First-principles data

HSE06@PBE predicts that monoclinic MoS2Se2W (Pm) (-4.5% biaxial strain in the (001) plane) has a theoretical min. direct gap of 1.628 eV. When MoS2Se2W (alloy, P63/mmc) is measured, the optical gap is 1.74 eV (nanostructure, UV-Vis absorbance). LDA gives trigonal MoN2Zr (P-3m1) (+2% biaxial strain in the (11-20) plane) (remark: doubtful) an average vF of 3.370 10⁵ m/s. HSE06@PBE gives a 2D form of Br2Zr (on the lattice of ZrI2) a theoretical min. direct gap of 0.886 eV. PBE predicts that tetragonal CoLa2O4 (I4/mmm) (+1% biaxial strain in the (110) plane) has a cell length a of 3.822 Å, a lattice constant c of 12.96 Å, a density ρ of 7.028 g/cm3, a mean nearest-neighbor separation of 2.163 Å, a smallest first-neighbour distance of lanthanum of 2.369 Å and a d_max from La to its first coordination shell of 2.786 Å. SevenNet-0 (machine-learned potential) gives In2Al2P3As (R3m) a formation enthalpy of -0.4 eV/atom. PBE+D3(BJ) gives monoclinic ordered Hf0.5Ti0.5Cl4 (P2) (+1.5% uniaxial strain along [001]) a d_max from Cl to its first coordination shell of 2.643 Å and a mean ε_trans of -0.409 %. r²SCAN predicts that RuIr3Ni2Si3 (P3m1) (-3% uniaxial strain along [0001], other dimensions held) has a mean nearest-neighbor separation of 2.331 Å, a smallest first-neighbour distance of silicon of 2.217 Å and a d_max from Si to its first coordination shell of 2.638 Å. PBEsol gives rhombohedral AlAs3Ga4P2 (R3m) (-1.5% biaxial strain in the (0001) plane) a cell length a of 3.885 Å, a lattice constant c of 48.63 Å, a density ρ of 4.646 g/cm3, a mean nearest-neighbor separation of 2.380 Å, a smallest first-neighbour distance of gallium of 2.352 Å and a d_max from Ga to its first coordination shell of 2.450 Å. LDA gives trigonal Mo3N6NbTi2 (P3m1) a theoretical bandgap energy of 0.0 eV. PBE+D3(BJ) predicts that trigonal Hf2S4Se2Zr (P3m1) (+1% biaxial strain in the (0001) plane) has an orientationally averaged effective hole mass (harmonic average) of 0.316 m₀, an energy difference ΔE with respect to the unstrained lattice of 1.987 meV atom⁻¹ and a mean in-plane stress (negative in compression) of 1.515 GPa. PBEsol predicts that rhombohedral BaCl2F2Pb (R-3m) has a V/N of 25 Å^3/atom. PBEsol predicts that EuZrO2S (P4/mmm) has a formation enthalpy of -2.7 eV/atom. r²SCAN predicts that MnFeNi (I4mm) (remark: not the ground state) has an electronic DOS in a window of about ±0.2 eV centered on the Fermi energy of 0.556 states/eV per atom, an average vF of 4.487 10⁵ m/s, a spin polarisation in the vicinity of the Fermi level of -32.06 % and a maximum spin magnetic moment on a single atom of 3.250 Bohr magnetons. vdW-DF-cx gives In2GaAsSb2 (C2) an electronic DOS in a window of about ±0.4 eV centered on the Fermi energy of 0.476 states/eV per atom. WC predicts that Ta4Ru2N3 (C2/m) has a theoretical bandgap energy of 0.0 eV. WC gives gray antimony (Sb) (-1% uniaxial strain along [11-20]) (remark: doubtful) an electronic DOS in a window of about ±0.2 eV centered on the Fermi energy of 0.093 states/eV per atom. PBEsol gives orthorhombic NbSi4Ta2Zr (Pmmm) an electronic DOS in a window of about ±0.2 eV centered on the Fermi energy of 0.456 states/eV per atom. PBE predicts that hexagonal CHf (P6_3/mmc) has a V/N of 13 Å^3/atom. PBEsol gives tetragonal BiO4V (P4/nbm) (-2% biaxial strain in the (001) plane) a cell length a of 5.474 Å, a lattice constant c of 4.892 Å, a density ρ of 7.339 g/cm3, a mean nearest-neighbor separation of 1.848 Å, a smallest first-neighbour distance of oxygen of 1.733 Å and a d_max from O to its first coordination shell of 1.733 Å. Measurements on unstrained BiO4V (pucherite, Pbcn) find a density of 6.57 g/cm³. LDA gives a 2D form of SSeW a theoretical min. direct gap of 1.890 eV. revPBE gives orthorhombic perovskite BaO3Ti (-1.2% biaxial strain in the (100) plane) a theoretical min. direct gap of 2.886 eV. Experiment gives unstrained BaO3Ti (P4mm) a smallest direct gap of 3.05 eV (298 K, optical absorption). PBEsol predicts that thortveitite-type Ge2In2O7 (C2/m) (+2% uniaxial strain along [010], other dimensions held) has a mean nearest-neighbor separation of 1.832 Å, a smallest first-neighbour distance of indium of 2.147 Å and a d_max from In to its first coordination shell of 2.216 Å. PBEsol gives Rb4TiPtBr12 (P-3m1) (+0.8% biaxial strain in the (0001) plane) a V/N of 33 Å^3/atom. r²SCAN predicts that trigonal ordered Hf0.5Ti0.5O2 (P-3m1) (on the lattice of HfSiO4) has an electron band mass of 0.91 m₀. PBE predicts that cubic GePb (F-43m) has a V/N of 33 Å^3/atom. PBE+SOC gives trigonal Te a V/N of 35 Å^3/atom. In the lab, it shows a volume of 33.77 Å³/atom (diffraction). EAM (force field) predicts that FeCo3 (Pmmm) (+2% uniaxial strain along [010]) has an energy difference ΔE with respect to the unstrained lattice of 1.040 meV atom⁻¹ and a σ_uniaxial (tensile > 0) of 1.654 GPa. PET-OMat-S (machine-learned potential) gives CsCuBr3 (P63/mmc) a V/N of 32 Å^3/atom. Measurements on CsCuBr3 (C2221) find a volume of 30.98 Å³/atom (diffraction). r²SCAN gives tetragonal Ba2CdGe2O7 (P-42_1m) an electron band mass of 0.39 m₀. PBE predicts that rhombohedral ordered Sn0.4Ge0.6 (R-3m) (-0.8% biaxial strain in the (0001) plane) has a V/N of 28 Å^3/atom. SevenNet-0 (machine-learned potential) predicts that cubic AlCoMnTa (F-43m) has a lowest ω_opt(Γ) (< 0 if imaginary) of 145.3 1/cm. PBE predicts that a 2D form of HfS2Se2Sn (+0.5% uniaxial strain along a shortest lattice vector) has a cell length a of 3.739 Å, a b lattice parameter of 6.596 Å, a mean nearest-neighbor separation of 2.592 Å, a thickness t measured between outermost atomic centres of 3.084 Å, a smallest first-neighbour distance of tin of 2.625 Å and a d_max from Sn to its first coordination shell of 2.801 Å.